Computed values

Calculations on the ordered Zr0.5Ti0.5O2(100) surface (I-4m2) (slab thickness = 7.8 Å) with PBE yield an ionization energy of 6.80 eV.
With SevenNet-0 (machine-learned potential), we obtain for a neutral niobium vacancy (V_Nb) in HfNbC2 (P4/mmm) (vs. pure elements, 32 atoms/cell) a formation energy of 5.22 eV.
Calculations on Pd8In2Se (P4/mmm) with LDA yield a density of states within about 0.4 eV of the Fermi level of 0.357 states/eV per atom.
Calculations on In substituting for Si (site 4 of 5) in SnSi5 (P-3m1) (1 in 30) with PW91 (remark: doubtful: it includes the strain energy of another functional's geometry) yield a substitution energy of 0.79 eV.
Calculations on metallic silver with PET-OMAD-S (machine-learned potential) yield a volume of 16.6 Å³/atom. Experiment gives Ag (Fm-3m) a volume of 17.06 Å³/atom (diffraction).
Calculations on YTiGe (P4/nmm) with PBEsol yield a density of states within about 0.2 eV of the Fermi level of 1.067 states/eV per atom.
With r2SCAN, we obtain for the chalcopyrite cadmium tin diarsenide(110) surface (I-42d) (slab thickness = 4.3 Å) a surface energy of 0.48 J/m2.
With PBEsol, we obtain for a slab cut parallel to the (001) plane of HfTa2Ge2Si4 (approximately 13 Å thick, indexed in the ordered unit cell, with Ga on the outermost Si sites) a density of states within about 0.2 eV of the Fermi level of 0.442 states/eV per atom.